GGA-PBEsol predicts that Ba$_{3}$Sn$_{2}$TiO$_{9}$ [P4/mmm, No. 123] (+0.8% (100) biaxial strain) has a V/N of 13.7 Å³ per atom.
PBE+D3 gives C [Fd-3m] (-3% biaxial strain in the (001) plane) a V/N of 5.4 Å³ per atom. Experiment gives unstrained C (Fd-3m) a volume of 5.67 Å³/atom (313 K, diffraction).
GGA-PBE gives ZrAl$_{2}$Ge [Pmm2, No. 25] a near-Fermi-level density of states (DOS, window half-width ≈ 0.2 eV) of 0.393 states/eV per atom.
GGA-PBEsol predicts that MgZnSc$_{4}$O$_{8}$ [F-43m, No. 216] has an electron effective mass of 0.55 m_e.
SevenNet-l3i5 (machine-learned potential) predicts that VWCN [P3m1, No. 156] has an E$_{f}$ of -0.49 eV/atom.
rSCAN gives HfSi$_{3}$O$_{8}$ [Fmm2, No. 42] (remark: doubtful: it includes the strain energy of another functional's geometry) an E$_{f}$ of -3.04 eV/atom.
GGA-PBE predicts that VWO$_{5}$ [I4mm, No. 107] (pressurized to 3 GPa) (remark: doubtful) has a highest spin magnetic moment among all atomic sites of 0.146 μ_B.
MACE-MPA-0 (machine-learned potential) predicts that GeSi$_{3}$O$_{8}$ [C2, No. 5] (+1% (001) biaxial strain) has a V/N of 16.0 Å³ per atom.
PET-OMat-S (machine-learned potential) predicts that Ge$_{2}$Ga$_{2}$Te$_{5}$ [Cm, No. 8] has an E$_{f}$ of -0.10 eV/atom.
GGA-PBEsol gives Sr$_{2}$ZrSnO$_{6}$ [Pmm2, No. 25] an E$_{f}$ of -2.85 eV/atom.
rev-vdW-DF2 predicts that W$_{3}$VS$_{5}$Se$_{3}$ [P3m1, No. 156] (+3% (0001) biaxial strain) has a V/N of 19.6 Å³ per atom.
PBE0@PBE gives thortveitite-type magnesium pyroarsenate (+3% biaxial strain in (010), no Poisson relaxation) a theoretical minimum direct band gap of 5.512 eV.
GGA-PBE gives La$_{6}$AlPb [P4/mmm, No. 123] (remark: without LO-TO splitting) an ω$_{max}$(Γ) of 169 cm⁻¹.
BLYP gives AuGaSeTe [R3m, No. 160] a V/N of 31.9 Å³ per atom.
PBE+D3(BJ) gives HfTiI$_{8}$ [P2, No. 3] (under uniaxial strain of +0.5% in the [100] direction) a theoretical minimum direct band gap of 1.104 eV.
GGA-PBE gives Mg$_{2}$AlNbO$_{6}$ [R3, No. 146] (77% unlike-species pairs, R3 ordering) a V/N of 10.4 Å³ per atom.
GGA-PBEsol predicts that La$_{4}$Zr$_{3}$O$_{12}$ [R-3, No. 148] (shear strain of +3% between the [11-20] and [0001] directions) has a mean nearest-neighbor separation of 2.135 angstrom, a shortest center-to-vertex distance in the La coordination polyhedron of 2.376 angstrom and a largest La–ligand distance in the first coordination shell of 2.574 angstrom.
GGA-PBE predicts that TiHfCN [P4/mmm, No. 123] (remark: without LO-TO splitting) has an ω$_{max}$(Γ) of 623 cm⁻¹.
r2SCAN+rVV10 predicts that NbPtS$_{2}$Se$_{2}$ [C2/m, No. 12] (remark: doubtful: it includes the strain energy of another functional's geometry) has an E$_{f}$ of -0.62 eV/atom.
GGA-PBEsol gives Ta$_{3}$AlC [Pm-3m, No. 221] a bulk elastic modulus of 221 GPa.
r²SCAN predicts that Ru$_{9}$Rh [P-6m2, No. 187] (+2.4% (0001) biaxial strain) has an ε$_{⊥}$ (normal to the (0001) plane) of -1.347 %.
PET-OMAD-S+D3(BJ) (machine-learned potential) gives Sn$_{2}$S$_{3}$Se [P3m1, No. 156] (+0.75% (0001) biaxial strain) a strain energy of 1.091 meV per atom and a half-trace of the in-plane stress tensor (compression negative) of 1.049 GPa.
GGA-PBE predicts that TiSi$_{2}$O$_{6}$ [C222, No. 21] (pressurized to 4 GPa) (remark: doubtful) has a hole effective mass (harmonic mean over directions) of 2.059 m_e.
revTPSS predicts that GeSi$_{2}$C$_{3}$ [P3m1, No. 156] has a theoretical bandgap of 1.11 eV.